Simulation summary

Rb2PtS2 [Immm]; GGA-PBE; cell volume per atom 27 Å3/atom [experiment: volume 26.33 Å³/atom (diffraction)]
thortveitite-type Cd2As2O7 [C2/m], -3.6% uniaxial strain along [001], other dimensions held; GGA-PBEsol; E(ε) − E(0) 8.274 meV per atom; uniaxial tensile stress (negative in compression) -4.994 GPa
Hf2MgO5 [No. 63]; GGA-PBEsol; Debye characteristic temperature from elastic data 426.4 K
Ni2PtFe [No. 25], -0.75% uniaxial strain along [100]; LAK; net spin moment 1.3 Bohr magnetons per atom
Au2NaN [No. 123]; SevenNet-l3i5 (machine-learned potential); incompressibility 69 GPa
PtGeAs [No. 216]; MACE-MPA-0 (machine-learned potential); aggregate compressional wave velocity V_P 3.986 km/s; transverse elastic wave velocity in the polycrystal 1.695 km/s; Debye characteristic temperature from elastic data 213.7 K
NbWS4, sheet; GGA-PBE; D(E) averaged from about 0.2 eV below to about 0.2 eV above E_F 0.422 states/eV per atom
Mg2STe [No. 160]; RPBE (remark: without LO-TO splitting); highest phonon wavenumber at q = 0 (without LO–TO splitting) 325 cm⁻¹